Formula & Symmetry & experimental value & Theory & Mean atomic volume [Å3/atom] \\
\hline
WMoS3Se & Cm, #8 & - & LDA & 17.7 \\
Pt4Bi7Sb & R3 & - & PBE & 26.2 \\
Na4SiGeSO5 & Cm, #8 & - & SevenNet-l3i5 (machine-learned potential) & 15.8 \\
zincblende ZnO & - & ZnO (P63mc): volume = 11.90 Å³/atom (298 K, diffraction) & PBE & 12.4 \\
CuAu-ordered InGaP2 & P-4m2, #115 & - & PET-OMAD-S (machine-learned potential) & 22.7 \\
GaAl3PAs3 & Amm2, #38 & - & PBE & 22.9 \\
Hf2TiC3 & Cmmm, #65 & - & PBEsol & 11.5 \\
GaAlN2 & R3m, #160 & - & r2SCAN & 10.9 \\